DFT results

Compound & Space group & Method & Bulk elastic modulus [GPa] & experiment \\
\hline
B$_2$CoMnSc & I-4m2 & r²SCAN & 183 & - \\
MgPt$_6$Y & P4/mmm & r²SCAN & 195 & - \\
Ca$_2$CuGaRh & Imm2 & r²SCAN & 66 & - \\
TiOCl & Pmmn & r²SCAN+U+rVV10 & 42 & bulk modulus = 31 GPa (orthorhombic layered oxyhalide, ambient-pressure phase, 300 K, synchrotron x-ray powder diffraction) \\
AlBaCuZn & R3m & r²SCAN & 49 & - \\
Ag$_2$BaZn$_3$ & P6/mmm & r²SCAN & 59 & - \\
C$_6$H$_{18}$Cl$_4$N$_2$Pt & P2$_1$/c & r²SCAN+rVV10 & 13 & - \\
Y3AuS6 & P-1 & r²SCAN & 72 & - \\
Eu3Ga8 & Immm & r²SCAN & 56 & - \\
GaGe$_3$Pd$_4$Sr$_2$ & P-4m2 & r²SCAN & 92 & - \\
BaBi$_2$O$_6$Sr & P2$_1$ & r²SCAN & 113 & - \\
CoHfSc & C2/m & r²SCAN & 95 & - \\
AlInSe$_6$Zn$_3$ & R3 & r²SCAN+rVV10 & 47 & - \\
MoO$_3$ & Pc & r²SCAN+rVV10 & 42 & - \\
HoPtSi & Pnma & r²SCAN & 145 & - \\
Ga$_4$Ir$_5$Mg & P4/mmm & r²SCAN & 222 & - \\
ZrPt6Ga & P4/mmm & r²SCAN & 237 & - \\
Ba$_2$Se$_4$SrY & P2/m & r²SCAN+rVV10 & 52 & - \\
Cu$_2$GeNi & I4/mmm & r²SCAN & 166 & - \\
Al$_8$CeCr$_4$ & I4/mmm & r²SCAN & 90 & - \\
Ba$_3$Cu$_2$O$_9$Ru & P-3m1 & r²SCAN & 125 & - \\
S$_2$Sn & Fd-3m & r²SCAN & 45 & S2Sn (P-3m1): bulk modulus = 27.9 GPa \\
Ba$_5$N$_5$W & C2/m & r²SCAN+rVV10 & 35 & - \\
CrN & P6$_3$/mmc & r²SCAN & 255 & CrN (Pnma): bulk modulus = 262 GPa (powder, 295 K, synchrotron XRD in a diamond-anvil cell) \\